GeSiO4 in C2, -1% uniaxial strain along [001] | HSE06@PBE | calculated E_gap: 6.03 eV
face-centered cubic Al, biaxially strained by +2% in the (001) plane | PBEsol+D3(BJ) (remark: doubtful) | energy relative to the unstrained structure: 7.984 meV per atom
GaSn2 in Fm-3m, cubic, constrained to the AgSn2 lattice | DFT-PBEsol | average nearest-neighbour interatomic distance: 2.891 angstrom | Ga-site bond length averaged over the 8 nearest neighbours: 2.891 angstrom
TaSe2, sheet | r2SCAN+rVV10 | electron work function: 4.77 eV
TlGaSeTe in Pm, monoclinic | DFT (LDA) | enthalpy of formation: -0.43 eV/atom
AgAl3 in C2/m, monoclinic, +1.6% (001) biaxial strain, out-of-plane dimension fixed | EAM (force field) | energy relative to the unstrained structure: 5.270 meV per atom | mean in-plane stress (negative in compression): 2.939 GPa
In2GaAlS6 in P-6m2, at 2 GPa | DFT-PBEsol | (V − V0)/V0: -2.257 %
Sn3SiS8 in R-3m | PET-OMAD-S (machine-learned potential) | G_VRH: 29.08 GPa | Young's modulus E in the Hill approximation: 71.92 GPa | elastic modulus C11: 79.66 GPa | elastic modulus C12: 23.29 GPa | elastic modulus C13: 24.86 GPa | elastic modulus C33: 108.3 GPa
Pb3ZrTi2O9 in Pm, monoclinic, applied [100]–[010] shear of +1.5% | DFT-PBEsol | energy relative to the unstrained structure: 0.344 meV per atom | shear stress component: 0.679 GPa
MnTaO2Se2 in Cmmm | DFT (LDA) | net spin moment: 0.00 μB per atom
TaMoC2 in R-3m | DFT-PBE | a: 3.135 angstrom | lattice parameter c: 15.23 angstrom | crystal density: 11.56 g/cm³ | average nearest-neighbour interatomic distance: 2.210 angstrom | minimum first-shell distance around C: 2.210 angstrom | maximum distance from C to its first-shell neighbors: 2.211 angstrom
CoPd in P-6m2, hexagonal, -1.5% strain applied along the [0001] axis | EAM (force field) | cell volume per atom: 13.1 A^3/atom
HfWZr2Si4 in Pm, monoclinic, -3% strain applied along the [010] axis | DFT-PBEsol | density of states N(E) averaged over approximately EF ± 0.2 eV: 0.446 states/eV per atom | energy relative to the unstrained structure: 7.226 meV per atom | uniaxial tensile stress (negative in compression): -4.935 GPa
Sc2Al5BN8 in P3m1 | MACE-MPA-0 (machine-learned potential) | min. optical phonon freq. at Γ (imag. as negative): -57.57 1/cm
tetragonal LaVO4 in I41/amd, tetragonal, biaxially strained by -1% in the (100) plane | DFT-PBE | cell volume per atom: 15.3 A^3/atom [measured: unstrained LaVO4 (P21/c): volume = 13.90 Å³/atom (293 K, diffraction)]
HfCo2 in Fd-3m, cubic, P = 9 GPa | DFT (LDA) | cell volume per atom: 12.1 A^3/atom [measured: HfCo2 (Fd-3m) at ambient pressure: volume = 13.68 Å³/atom (diffraction)]
MoN in P63/mmc, +1.6% uniaxial strain along [0001] | DFT-r2SCAN | cell volume per atom: 10.1 A^3/atom [measured: unstrained MoN (P63mc): volume = 10.01 Å³/atom (diffraction)]
KSc2CuO4 in C2/m, monoclinic | PET-MAD-S 1.6 (machine-learned potential) | cell volume per atom: 14.3 A^3/atom
MgSiNSb in P3m1, trigonal, [0001] axis strained by +2%, remaining dimensions unchanged | DFT-PBEsol | average nearest-neighbour interatomic distance: 2.045 angstrom | minimum first-shell distance around N: 1.714 angstrom | maximum distance from N to its first-shell neighbors: 1.714 angstrom
LiIrF6 in R-3 | vdW-DF-cx | calculated E_gap: 0.00 eV
Au2Cu in P-3m1, trigonal, biaxially strained by -0.75% in the (0001) plane | AM05 | density of states N(E) averaged over approximately EF ± 0.2 eV: 0.284 states/eV per atom | Fermi-surface average of vF: 11.55 10⁵ m/s | energy relative to the unstrained structure: 1.411 meV per atom | mean in-plane stress (negative in compression): -1.979 GPa
Ti5SnN6 in C2/m, monoclinic | DFT (LDA) (remark: doubtful: it includes the strain energy of another functional's geometry) | enthalpy of formation: -1.79 eV/atom
ordered MnS0.5Se0.5 in P-6m2, hexagonal, -1% strain applied along the [1-100] axis | DFT-PBEsol | net spin moment: 0.00 μB per atom
MgMnBi in F-43m | PET-OMat-S (machine-learned potential) | incompressibility: 41 GPa
YIn2AlN4 in I4/mmm | PET-OMAD-S (machine-learned potential) | G_VRH: 112.7 GPa | Young's modulus E in the Hill approximation: 278.5 GPa | elastic modulus C11: 280.7 GPa | elastic modulus C12: 92.59 GPa | elastic modulus C13: 121.8 GPa | elastic modulus C33: 370.3 GPa
trigonal Te | DFT-PBEsol | min. optical phonon freq. at Γ (imag. as negative): 80.25 1/cm
MgAl2SnO6 in P-3m1, trigonal, biaxially strained by -1% in the (0001) plane | PBE+D3(BJ) | cell volume per atom: 11.2 A^3/atom
In2Ga3AuBi6 in P3m1, trigonal | DFT (LDA) | cell volume per atom: 32.4 A^3/atom
PdAuBi8 in C222, orthorhombic | TPSS | density of states N(E) averaged over approximately EF ± 0.2 eV: 0.584 states/eV per atom
CsCl-type HgMn in Pm-3m, cubic, +1% strain applied along the [001] axis | PET-OMat-S (machine-learned potential) | cell volume per atom: 18.5 A^3/atom [measured: unstrained HgMn (Pm-3m): volume = 18.21 Å³/atom (diffraction)]
SiNi3 in Pm-3m | DFT (LDA) | calculated E_gap: 0.00 eV [measured: band gap = 0 eV (metallic, no gap)]
ordered Ga0.5Al0.5N in Pmn21, orthorhombic, P = 4 GPa | SevenNet-l3i5+D3(BJ) (machine-learned potential) | cell volume per atom: 10.7 A^3/atom